First-principles data

Formula, Space group, System, Functional, Remark, Result, experiment
Mn2NiPd intermetallic, P4/mmm, -, GGA-PBE, -, density of states within about 0.4 eV of the Fermi energy 0.673 states/eV per atom; highest spin moment of any atom 3.454 μB, -
zincblende GaAs, -, [111] axis strained uniaxially by -4.5%, GGA-PBE, without LO-TO splitting, ω_max(Γ) 269 cm⁻¹, unstrained GaAs (F-43m): highest zone-centre phonon = 268.2 cm⁻¹ (far-infrared ellipsometry)
ordered Hf0.5Ti0.5Si2, F222, -, DFT-LDA, doubtful: it includes the strain energy of another functional's geometry, ΔHf -0.62 eV per atom, -
CoNiAsI, P3m1, on the lattice of CoNiPI, rev-vdW-DF2, -, mean nearest-neighbor separation 2.335 Å; average As-site bond length (4 nearest neighbors) 2.296 Å, -